According to B3PW91, ordered In$_{0.5}$Ga$_{0.25}$Al$_{0.25}$N (space group Amm2) has a calculated minimum direct energy gap of 2.191 eV and a median optical transition energy of 8.116 eV.

At the PBEsol level, Zr$_{2}$TiSi$_{2}$ (space group P4/mbm) shows an electronic density of states near the Fermi level (within about 0.2 eV) of 0.994 states/eV per atom.

In experiments on GaP0.6As0.4 (alloy, F-43m), the band gap is 2.1 eV (300 K). At the MN15-L level, ordered GaP$_{0.6}$As$_{0.4}$ (space group C2) shows a calculated electronic band gap of 1.72 eV.

At the PET-OMat-S (machine-learned potential) level, Ge$_{2}$Sn$_{7}$C (space group Imm2) shows a V/N of 29.4 Å3/atom.

At the SCAN+rVV10 level, Y$_{2}$Ag$_{2}$ZrSnS$_{8}$ (space group C2/m) shows a V/N of 23.4 Å3/atom.

According to HSE06+D3, C4H12Br4FeP (space group F-43m) has a calculated electronic band gap of 3.22 eV.

In the lab, unstrained SrTa2O6 (Pnma) shows a band gap of 4.4 eV (powder, diffuse-reflection absorption spectroscopy). At the LDA level, SrTa2O6 (space group P-31m) (+2.4% biaxial strain in the (10-10) plane) shows a calculated electronic band gap of 4.30 eV.

According to r2SCAN, ordered CuCNTe$_{0.5}$Se$_{0.5}$ (space group P3m1) has a V/N of 21.6 Å3/atom.

At the HSE06 level, Cs$_{2}$HfBr$_{5}$I (space group I4mm) (biaxial ε$_{∥}$ = +2%, (110) plane) shows a perpendicular strain ε$_{⊥}$ along the (110) normal of -1.840 %.

At the PBEsol level, CrFe$_{4}$Rh (space group F-43m) (under biaxial strain of +2.25% in the (001) plane, other dimensions fixed) (remark: doubtful) shows an electronic density of states near the Fermi level (within about 0.2 eV) of 0.845 states/eV per atom, a spin polarisation near the Fermi level of 10.43 %, a maximum local spin moment of 2.461 μB, a MAE (positive for easy axis) of -0.019 meV per atom, a MCA energy density (+ easy axis, − easy plane) of -0.249 MJ/m³ and an element-resolved orbital moment for the most magnetic element of 0.008 μB.

According to HSE12s, TaNb2W4Cr (space group R-3m) has a V/N of 15.9 Å3/atom.

According to AM05, Be$_{4}$FePb (space group F-43m) (remark: without LO-TO splitting) has a highest phonon wavenumber at q = 0 (without LO–TO splitting) of 689 cm⁻¹.

At the SG4 level, W3Sn (space group Pm-3n) shows a calculated electronic band gap of 0.00 eV.

Measurements on BaSi2 (P6/mmm) find a volume of 26.87 Å³/atom (diffraction). At the rev-vdW-DF2 level, BaSi$_{2}$ (space group P6/mmm) shows a V/N of 25.2 Å3/atom.

According to SevenNet-0 (machine-learned potential), IrNi (space group I4$_{1}$/amd) has a V/N of 12.7 Å3/atom.

In the lab, unstrained GaSe (P63/mmc) shows a volume of 24.24 Å³/atom (diffraction). At the LDA level, gamma-GaSe (space group R3m) (+0.8% uniaxial strain along [1-100]) shows a V/N of 24.1 Å3/atom.

According to HSE06+D3, Ga7AlSe5S3 (space group P3m1) (at 1 GPa) has a volumetric strain of -4.055 %.

At the r2SCAN+D4 level, BaLuAgS$_{3}$ (space group Cmcm) (biaxial ε$_{∥}$ = +1%, (001) plane) shows a calculated minimum direct energy gap of 2.202 eV.

At the PBEsol level, IrCu (space group Pm-3m) shows a V/N of 12.7 Å3/atom.

According to PET-OMAD-S (machine-learned potential), Ba$_{2}$NiPtO$_{6}$ (space group P3m1) (remark: doubtful) has a V/N of 14.1 Å3/atom.

At the MGGAC level, GeH$_{3}$Cl (space group Cmc2$_{1}$) (remark: doubtful) shows a direction-averaged hole mass m$_{h}$ (harmonic mean) of 1.712 m_e.

According to PET-OMAD-S (machine-learned potential), Sc$_{3}$Cu$_{2}$Li (space group P4/mmm) has an elastic stiffness constant C$_{44}$ of 40.61 GPa, a Poisson's ratio from the Hill-averaged bulk and shear moduli of 0.271, a polycrystalline P-wave velocity of 4.716 km/s, a v$_{t}$ (polycrystal) of 2.642 km/s and a Debye characteristic temperature from elastic data of 335.2 K.

According to r2SCAN, LaCu$_{2}$BiO$_{2}$Te$_{2}$ (space group Cmm2) has a unit cell dimension a of 5.801 Å, a length of lattice vector b of 17.44 Å, a length of lattice vector c of 9.511 Å, a ρ of 7.894 g cm⁻³ and a mean distance to the closest neighbouring atom of 2.490 Å.

According to PBEsol+DMFT, MnIr$_{4}$CuCd$_{2}$ (space group P4/mmm) has a calculated electronic band gap of 0.00 eV.

At the PBEsol level, Ba2Rh2Zn (space group R-3m) (remark: doubtful) shows an electronic density of states near the Fermi level (within about 0.2 eV) of 1.064 states/eV per atom.

At the PBEsol level, NiIr$_{7}$ (space group I4/mmm) shows a bulk modulus B$_{0}$ of 364 GPa.

According to mBJ, Sc$_{3}$AlO$_{6}$ (space group R3) (under 9 GPa) (remark: doubtful) has an average electron effective mass of 2.60 m_e.

At the PET-MAD-S 1.6 (machine-learned potential) level, Sn (space group Cmcm) (+3% biaxial strain in the (001) plane) shows a strain energy of 14.11 meV per atom and a ⟨σ$_{∥}$⟩ (tension positive) of 1.944 GPa.

At the r2SCAN+rVV10 level, Sr$_{2}$NiCu (space group P6$_{3}$/mmc) shows an E$_{f}$ of -0.02 eV atom⁻¹.

At the HSE06+D3 level, Bi2Sb2STe5 (space group R3m) (-1% uniaxial strain along [11-20]) shows a V/N of 31.8 Å3/atom.

According to r2SCAN+rVV10, RhSb3Se3S5 (space group Cm) has an E$_{f}$ of -0.33 eV atom⁻¹.

At the rev-vdW-DF2 level, SnTiTe$_{4}$ (space group P2/m) shows a V/N of 29.8 Å3/atom.